First-principles data

According to DFT (r2SCAN), M-type LuTaO4 (C2/c, No. 15) has a min. optical phonon freq. at Γ (imag. as negative) of 103.1 cm^-1, an orientationally averaged electronic relative permittivity εr,∞ of 4.406 and a polarization-averaged long-wavelength refractive index of 2.099. In the lab, LuTaO4 (M'-type fergusonite, P2/a, P2/c) shows an electronic permittivity of 4.18 (ceramic, 300 K, infrared reflectivity fit).
At the DFT (PBEsol) level, Ca2CN2BrI (Cm, No. 8) shows a min. optical phonon freq. at Γ (imag. as negative) of 61.79 cm^-1, an orientationally averaged electronic relative permittivity εr,∞ of 3.733 and a polarization-averaged long-wavelength refractive index of 1.932.